Compound	Symmetry	System	Functional	Remark	Result	observed
tetragonal Pt3In	#139	(100) surface plane, d_slab = 4.1 Å	r²SCAN+SOC	-	E_vac − EF 4.9 eV	-
orthorhombic germanium dioxide	#62	(100) surface plane, d_slab = 9.7 Å	TASK	-	E_vac − E_CBM 2.9 eV	-
cubic Mo3Ir	#223	hafnium substituting for molybdenum (HfMo), 8.33% Hf substitution	DFT (PBEsol)	doubtful	density of states within about 0.4 eV of the Fermi energy 1.079 states/eV per atom	-
BaZnO2	Pna21	-	PET-OMAD-S (machine-learned potential)	-	volume per atom 17 Å3/atom	BaZnO2 (P3121): volume = 16.84 Å³/atom (diffraction)